Calculations on a neutral Mg-on-Zr antisite in MgCu2ZrC2 (P4/mmm) (24-atom cell, from the pure elements) with PBE yield a defect formation enthalpy ΔH_f of 2.28 eV.
With PBE, we obtain for a (001) slab of FeSr2O4 (≈12-Å-thick layer with the outermost Sr substituted by Mg, indices in the ordered crystal's lattice basis) (remark: doubtful) a spin polarisation of the electronic states near the Fermi level of -39.54 %.
Calculations on a neutral In antisite on the La site (In_La) in InCu2La (Fm-3m, No. 225) (32-atom supercell, elemental reference states) with r2SCAN (remark: doubtful: it includes the strain energy of another functional's geometry) yield a defect formation enthalpy ΔH_f of 1.26 eV.
Calculations on alpha-quartz-type beryllium fluoride with PBEsol yield a calculated largest spacing between adjacent energy levels near the Fermi level of 8.331 eV and a calculated occupied-unoccupied gap of 8.331 eV.
With PBE, we obtain for a sheet of WMo3S8 (Cm) (2 layers) a calculated lowest direct band-gap energy E_dir of 1.480 eV.
Calculations on a neutral O monovacancy (V_O) (next to 1 Mg, 1 Si and 2 Zn) in ZnMgSiO4 (Imma, No. 74) (28-atom simulation cell) with AM05 yield a calculated largest spacing between adjacent energy levels near the Fermi level of 1.393 eV and a calculated occupied-unoccupied gap of 1.393 eV.
Calculations on ordered Hg0.5Zn0.5Se0.5Te0.5 (P3m1, No. 156) with PBEsol yield a volume per atom of 28.3 Å³/atom.
Calculations on the (11-20) surface of Cd2AsBr (P3m1) (6.7 Å film) with HSE06 yield a valence band maximum below the vacuum level of 5.64 eV.
Calculations on a neutral Ge vacancy in Si2CGe (P3m1) (36-atom cell, from the pure elements) with optB88-vdW (remark: doubtful: it includes the strain energy of another functional's geometry) yield a defect formation enthalpy ΔH_f of -1.83 eV.
Calculations on the (010) AlGa2N3 surface (Immm, No. 71) (6.2 Å slab) with PBE0@PBE yield an electron affinity of 3.29 eV.
With r²SCAN+D3(BJ), we obtain for lithium phosphide (P6/mmm, No. 191) a volume per atom of 19.4 Å³/atom. When Li3P (P63/mmc) is measured, the volume is 14.63 Å³/atom (167 K, diffraction).
Calculations on C-site B (B_C) in CsCNS (Pnma, No. 62) (12.5% B doping) with HSE03 yield a calculated largest spacing between adjacent energy levels near the Fermi level of 3.724 eV, a calculated occupied-unoccupied gap of 1.392 eV, a total spin moment per cell of 1 μB and a highest spin magnetic moment among all atomic sites of 0.446 μB.
Calculations on a sheet of MoReS4 (Pm) (1 layer) with r²SCAN+D3(BJ) yield a cleavage energy of 0.47 J/m2.
Calculations on the (11-20) InCdScO4 surface (R3m, No. 160) (8.7 Å slab) with PBE yield a valence band maximum below the vacuum level of 5.47 eV.
Calculations on a neutral Zr vacancy (site 1 of 4) in HfZr7N8 (C2/m) (32-atom cell) with r²SCAN+D3(BJ)-ATM yield a DOS near E_F (about ±0.4 eV) of 0.264 states/eV per atom.
With PBE, we obtain for the (11-20) aluminum oxide surface (R3m, No. 160) (7.6 Å slab) a surface energy σ of 1.42 J/m2. Measurements on Al2O3 (phase not stated) find a mean surface energy of 0.905 J/m² (polycrystal).